Simulation summary

- AgCu3Ru2 [Amm2, no. 38], ε_[001] = +3%, uniaxial: DFT (PBEsol) cell volume per atom 13.3 Å³ per atom
- Mg4O8SiSn [P3m1, no. 156], ε_[1-100] = +2%, uniaxial: DFT (PBEsol) cell volume per atom 11.4 Å³ per atom
- ReSnTeS2Se [Cm], -1.5% biaxial strain in the (010) plane: HISS mean density of states in a window of roughly ±0.4 eV centred on EF 0.268 states/eV per atom
- AgGe2Ti [P4/nmm, no. 129], lattice parameters set to HfAgGe2 values: BEEF-vdW mean density of states in a window of roughly ±0.2 eV centred on EF 0.573 states/eV per atom
- GeInSc [Cmcm, no. 63]: PET-OMat-S (machine-learned potential) lowest ω_opt(Γ) (< 0 if imaginary) 61.19 cm⁻¹
- BiHgNaSr [F-43m, no. 216], ε_biax = -3% in the (001) plane: DFT (r2SCAN) computed minimum direct band gap 0.607 eV
- AgCu4In3 [P3m1, no. 156]: DFT (PBEsol) cell volume per atom 16.7 Å³ per atom
- CaO3Sb [C2/m, no. 12]: DFT-LDA enthalpy of formation -2.34 eV atom⁻¹
- NiAs-type NbS [P63/mmc], -1.5% uniaxial strain along [11-20]: DFT (r2SCAN) unit-cell edge length a 3.300 Å, unit-cell edge length c 6.657 Å, D_calc 6.682 g/cm^3, ⟨dNN⟩ 2.521 Å, minimum first-shell coordination distance d_min of Nb 2.521 Å, longest Nb–X distance (X = first-shell neighbor) 2.524 Å [measured: unstrained NbS (NiAs type, P63/mmc): a = 3.32, c = 6.46 Å]
- Pb2CdSnS4 [I4/mmm]: WC mean density of states in a window of roughly ±0.4 eV centred on EF 0.067 states/eV per atom
- Fe4Pd4Pt5 [I4/m, no. 87]: DFT (PBEsol) magnetization M 1.19 μ_B/atom
- Fe2Ni5Pd [Pbam, no. 55], (001) biaxial strain, ε∥ = +1%, ε⊥ = 0: MACE-MPA-0 (machine-learned potential) E_strained − E_unstrained 3.121 meV per atom, avg. in-plane stress (+ = tension) 4.115 GPa
- Co2Fe5 [C2/m, no. 12], ε_[010] = +3%, uniaxial: EAM (force field) E_strained − E_unstrained 3.046 meV per atom, σ (uniaxial, tension positive) 2.875 GPa
- niobium(IV) oxide (NbO2) [C2/m, no. 12]: DFT-LDA cell volume per atom 13.1 Å³ per atom [measured: NbO2 (I41/a): volume = 11.68 Å³/atom (diffraction)]
- Zr2TiV6Mn3 [Immm], +1% uniaxial strain along [001]: HSEsol mean density of states in a window of roughly ±0.4 eV centred on EF 0.738 states/eV per atom
- CNNb2Zr2 [P3m1, no. 156]: MS1 cell volume per atom 15.1 Å³ per atom
- O6RhRuSr2 [R-3, no. 148]: DFT (PBEsol) mean density of states in a window of roughly ±0.2 eV centred on EF 0.279 states/eV per atom, spin polarisation near the Fermi level 12.73 %, largest on-site spin moment 1.229 μ_B
- BCoMgMn2 [P4/mmm, no. 123]: DFT (PBEsol) lowest ω_opt(Γ) (< 0 if imaginary) 64.96 cm⁻¹
- 1T-HfS2 [P-3m1]: DFT-LDA me* 0.56 m_0
- BaCuLuTe3 [Cmcm, no. 63]: PET-OMAD-S (machine-learned potential) (remark: without LO-TO splitting) maximum zone-center phonon frequency (no LO-TO splitting) 149 cm⁻¹
- AgAsCaS4 [C2, no. 5]: hybrid DFT (HSE06) cell volume per atom 26.8 Å³ per atom
- GePdRu3Si2Zr2 [Amm2, no. 38]: DFT (PBEsol) (remark: doubtful: the average over energy may be far from the value at the Fermi level itself, and can even change the other way) mean density of states in a window of roughly ±0.2 eV centred on EF 0.645 states/eV per atom
- AlNaSe2 [I-42d, no. 122], ε_[110] = +0.8%, uniaxial: DFT (r2SCAN) cell volume per atom 26.2 Å³ per atom [measured: unstrained AlNaSe2 (C2/c): volume = 24.88 Å³/atom (diffraction)]
- LaNi4Pb [Cmmm, no. 65]: MACE-MPA-0 (machine-learned potential) lowest ω_opt(Γ) (< 0 if imaginary) 58.28 cm⁻¹
- Al2Sr2Te5 [P-3m1, no. 164]: r2SCAN+D3(BJ) me* 0.17 m_0
- AcBiK2Te4 [P2/m, no. 10]: hybrid DFT (HSE06) (remark: doubtful) hole conductivity effective mass (directional harmonic mean) 0.655 m_0
- CuF6Sr2 [Cmce, no. 64], ε_[100] = +0.5%, uniaxial: DFT (r2SCAN) magnetization M 0.11 μ_B/atom
- KS2Y [R-3m, no. 166]: DFT (r2SCAN) me* 0.57 m_0
- HfZrTaSe6 [P3m1], +0.5% biaxial strain in the (0001) plane: r2SCAN+D3(BJ) mean density of states in a window of roughly ±0.2 eV centred on EF 0.308 states/eV per atom, E_strained − E_unstrained 0.543 meV per atom, avg. in-plane stress (+ = tension) 0.739 GPa
- C2H12N12O4 [C2/c, no. 15], under 4 GPa: rVV10 computed minimum direct band gap 1.912 eV
- Co3Nb2Zn2 [R-3m, no. 166], ferromagnetic configuration: hybrid DFT (HSE06) magnetization M 0.15 μ_B/atom
- AsFe3 [P63/mmc, no. 194]: hybrid DFT (HSE06) computed energy band gap 0.00 eV